Simulation summary

## Mo1 Nb2 W2 [C2/m]
SevenNet-l3i5 (machine-learned potential) results
E<sub>form</sub>: -0.1 eV/atom

## Mn1 Re1 S4 [P-1]
GGA-PBE results
remark: doubtful: it includes the strain energy of another functional's geometry
E<sub>form</sub>: -0.5 eV/atom

## ordered Sn<sub>0.25</sub>Si<sub>0.5</sub>Ge<sub>0.25</sub> [P3m1]
PW91 results
remark: doubtful: it includes the strain energy of another functional's geometry
E<sub>form</sub>: 0.1 eV/atom

## 1T-SnSe<sub>2</sub> [P-3m1], 2D form, 1 layer
PBE+D3(BJ) results
E<sub>form</sub>: -0.3 eV/atom

## ordered Sn<sub>0.5</sub>Si<sub>0.25</sub>Ge<sub>0.25</sub>O<sub>2</sub> [C2]
SevenNet-0 (machine-learned potential) results
E<sub>form</sub>: -1.8 eV/atom

## MoPI [P63mc]
DFT-LDA results
remark: doubtful: it includes the strain energy of another functional's geometry
E<sub>form</sub>: -0.2 eV/atom

## TaPtSe4 [C2/c]
optB88-vdW results
remark: doubtful: it includes the strain energy of another functional's geometry
E<sub>form</sub>: -0.5 eV/atom

## ε-InSe, 2D form, 1 layer
optB88-vdW results
E<sub>form</sub>: -0.4 eV/atom

## Mg1 O4 Sr1 [P2<sub>1</sub>/c]
MACE-MPA-0 (machine-learned potential) results
E<sub>form</sub>: -1.9 eV/atom

## 2H-SnS<sub>2</sub> [P-3m1]
DFT-LDA results
remark: doubtful: it includes the strain energy of another functional's geometry
E<sub>form</sub>: -0.5 eV/atom
measured: formation enthalpy = -153.6 kJ/mol (hexagonal, 298.15 K)

## In1 N2 Y1 [R-3m]
GGA-PBE results
E<sub>form</sub>: -0.7 eV/atom

## ordered Zr<sub>0.25</sub>Ti<sub>0.75</sub>S<sub>2</sub> [Cm]
SevenNet-0+D3(BJ) (machine-learned potential) results
E<sub>form</sub>: -1.3 eV/atom

## C1 Cl1 Ga1 [P-3m1], 2D form, 1 layer
MACE-MPA-0 (machine-learned potential) results
remark: doubtful: it includes the strain energy of another functional's geometry
E<sub>form</sub>: -0.1 eV/atom

## ordered In<sub>0.2</sub>Ga<sub>0.4</sub>Al<sub>0.4</sub>As [R3m]
PET-MAD-S 1.6+D3(BJ) (machine-learned potential) results
E<sub>form</sub>: -0.5 eV/atom

## S1 Se1 Ta1 [P2<sub>1</sub>/m]
PBE+D3(BJ) results
E<sub>form</sub>: -1.0 eV/atom

## natrotantite (Na<sub>2</sub>Ta<sub>4</sub>O<sub>11</sub>)
DFT-LDA results
remark: doubtful: it includes the strain energy of another functional's geometry
E<sub>form</sub>: -3.1 eV/atom

## Si1 Ti1 [P6<sub>3</sub>/mmc]
WC results
remark: doubtful: it includes the strain energy of another functional's geometry
E<sub>form</sub>: -0.4 eV/atom
measured: Si1 Ti1 (Pnma): formation enthalpy = -143 kJ/mol (mass spectrometry)

## Bi2 In1 Sb1 Te6 [Cm]
DFT-LDA results
remark: doubtful: it includes the strain energy of another functional's geometry
E<sub>form</sub>: -0.2 eV/atom

## B2 In1 N3 [R-3c], 2D form, 1 layer
PET-OMAD-S (machine-learned potential) results
remark: doubtful: it includes the strain energy of another functional's geometry
E<sub>form</sub>: -0.6 eV/atom

## O4 Pt1 Rh1 [Cmmm]
GGA-PBEsol results
remark: doubtful
E<sub>form</sub>: -0.8 eV/atom

## ordered Ta<sub>1.5</sub>Nb<sub>1.5</sub>W [Pmmm]
SCAN results
remark: doubtful: it includes the strain energy of another functional's geometry
E<sub>form</sub>: 0.0 eV/atom

## Hf3 S5 Se1 [P31m]
PET-OMat-S+D3(BJ) (machine-learned potential) results
E<sub>form</sub>: -1.6 eV/atom

## Ge3Si2 [Cm]
DFT-LDA results
E<sub>form</sub>: 0.0 eV/atom

## ordered BeCd<sub>0.5</sub>Zn<sub>0.5</sub>Se<sub>2</sub> [Cm]
r2SCAN meta-GGA results
E<sub>form</sub>: -0.8 eV/atom